Within HSE06@PBE, Sn2SeS3 in R-3m, No. 166 is found to have a theoretical electronic band gap of 1.48 eV. A (010) slab of Sn2SiGe3 in Cm, No. 8 (slab thickness 4.3 Å, H-passivated) was studied in HSE06, where its theoretical electronic band gap equals 2.43 eV. A 2D slab of β-InSe in P63/mmc, No. 194 (2 layers thick) was studied in HSE06@PBE, where its theoretical electronic band gap equals 1.72 eV. When InSe (P63/mmc) is measured, the band gap is 1.34 eV (as the energy of the lowest free exciton, at 17 K, by optical absorption, on a single crystal). The (110) surface of TiMnGa2 in Pmmm (8.8 Å film) was studied in PW91, where its theoretical electronic band gap equals 0.00 eV.